vdW-DF-cx gives a (100)-cut slab of TiCu (thickness ≈ 8 Å, Al substituted for the outermost Cu) a density of electronic states g(E) within roughly 0.2 eV on either side of the Fermi level of 0.900 states/eV per atom. WC gives NaCl-type tin selenide a V/N of 26.2 Å³ per atom. Measurements on SnSe (Fm-3m) find a volume of 27.27 Å³/atom (diffraction). DFT (r2SCAN) gives ScAlO3 in R3c (remark: doubtful: it includes the strain energy of another functional's geometry) a formation energy from the elements of -3.51 eV atom⁻¹. DFT (PBE) predicts that a neutral O vacancy defect in tetragonal gamma-lithium aluminate (32 atoms per supercell, pure elements as reference) (remark: doubtful: it includes the strain energy of another functional's geometry) has a formation energy E_f of 6.10 eV. DFT (PBE) gives geikielite (magnesium titanate) a length of lattice vector a of 5.096 Å and a length of lattice vector c of 14.03 Å. Measurements on it find a = 5.054, c = 13.898 Å (ilmenite, ceramic, hexagonal setting, X-ray diffraction). MACE-MPA-0 (machine-learned potential) predicts that a Pb substitutional on Sb in Ba₂AgSb in Fm3̄m, #225 (substitution level 1/8) has a substitution energy E_sub of 0.96 eV. DFT (PBE) gives Cd₄Zn₄S₆TeSe in Fmm2, #42 a CBM effective mass of 0.11 m0. PET-OMat-S (machine-learned potential) gives a neutral Cu vacancy defect in RuCuAl in Fmmm, #69 (24 atoms per supercell, pure elements as reference) a formation energy E_f of 0.73 eV. HSE06@PBE gives an isolated sheet of Bi₃SbSe₆ (remark: doubtful) a CBM depth below vacuum of 4.80 eV. PBE0@PBE gives ordered PbS₀.₈Te₀.₂ (110) in C2/m, #12 (8.2-Å-thick slab) a CBM depth below vacuum of 3.01 eV. PET-OMat-S+D3(BJ) (machine-learned potential) gives a neutral Zn vacancy defect in Mg₂CdZn₃O₆ in R3, #146 (24 atoms per supercell, pure elements as reference) a formation energy E_f of 5.70 eV. DFT (PBE) gives 2H-gallium antimonide (101̄0) (15.2-Å-thick slab) a CBM depth below vacuum of 4.04 eV. Experimentally, GaSb (cubic, F-43m) has an electron affinity of 4.06 eV (300 K). DFT (PBEsol) gives Au6CdZrS6 in R3 a CBM effective mass of 0.34 m0. CHGNet 0.3.0 (machine-learned potential) gives VNbO₄ (100) in P4̄2₁m, #113 (9.4-Å-thick slab) a γ_surf of 0.64 J/m^2. WC gives Pb₃GeSn₂ (112̄0) in P3m1, #156 (7.1-Å-thick slab) an ionization potential of 4.04 eV. revPBE predicts that a (112̄0)-cut slab of ordered Cd₀.₅Hg₀.₅S (thickness ≈ 8 Å, Se substituted for the outermost S) has a theoretical band-gap energy of 1.40 eV.